{"formula": "KBrF2", "sg": "C2/m", "xc": "HISS", "volume [Å³/atom]": 24.1}
{"formula": "NiAgPb4", "sg": "P4/mmm, no. 123", "xc": "MACE-MPA-0 (machine-learned potential)", "remark": "without LO-TO splitting", "highest zone-center phonon frequency [cm-1]": 109}
{"formula": "Pt3Cu2Ge", "sg": "Cmmm", "xc": "vdW-DF3-opt2", "density of states within about 0.2 eV of the Fermi level [states/eV per atom]": 0.315}
{"formula": "KHSe", "sg": "R3m, no. 160", "xc": "HSE03", "volume [Å³/atom]": 26.5}
{"formula": "CaInVF6", "sg": "P312, no. 149", "case": "-2.25% [0001] uniaxial strain", "xc": "r²SCAN", "lowest optical phonon at the zone centre (negative if imaginary) [cm⁻¹]": 47.81}
{"formula": "GaAl2PAs2", "sg": "I-4m2, no. 119", "xc": "PET-OMat-S (machine-learned potential)", "volume [Å³/atom]": 22.7}
{"formula": "Co2Al2Si", "sg": "P-3m1, no. 164", "xc": "r²SCAN", "volume [Å³/atom]": 12.7}
{"formula": "MgHf2C", "sg": "P6_3/mmc, no. 194", "xc": "revTPSS", "volume [Å³/atom]": 17.9}
{"formula": "Ba2TlTaO6", "sg": "Fm-3m, no. 225", "case": "-1.6% [001] uniaxial strain", "xc": "HSE06", "remark": "without LO-TO splitting", "highest zone-center phonon frequency [cm-1]": 833}
{"formula": "PtMn", "sg": "P4/mmm", "case": "-0.8% uniaxial strain along [001]", "xc": "LDA (VWN)", "computed band gap [eV]": 0.00, "measured": "unstrained PtMn (P4/mmm): band gap = 0 eV (metallic, no gap)"}
{"formula": "Cs2KMoBr3F3", "sg": "Fmm2, no. 42", "xc": "HSEsol", "remark": "doubtful: the cell and its end members may not have kept one structure", "energy of mixing from Cs2KMoBr6 and Cs2KMoF6 in the Fm-3m structure [meV/atom]": 50.63}
{"formula": "HfTaNbSi6", "sg": "P2, no. 3", "xc": "vdW-DF-cx", "density of states within about 0.2 eV of the Fermi level [states/eV per atom]": 0.225}
{"formula": "GaIn4AsN4", "sg": "Cm", "xc": "HSE06", "computed band gap [eV]": 0.00}
{"formula": "MnAl5", "sg": "P-62m", "case": "+0.5% biaxial strain in the (0001) plane", "xc": "PET-OMat-S (machine-learned potential)", "energy relative to the unstrained cell [meV/atom]": 0.424, "mean in-plane stress, positive in tension [GPa]": 0.877}
{"formula": "SrAg2GeSi", "sg": "I4mm", "xc": "r²SCAN", "lattice constant a [Å]": 4.422, "lattice constant c [Å]": 10.65, "density [g/cm³]": 6.445, "mean distance to the nearest neighbour [Å]": 2.664}
{"formula": "MgZr3C", "sg": "Pm-3m, no. 221", "xc": "MS-PBEl", "density of states within about 0.2 eV of the Fermi level [states/eV per atom]": 0.510}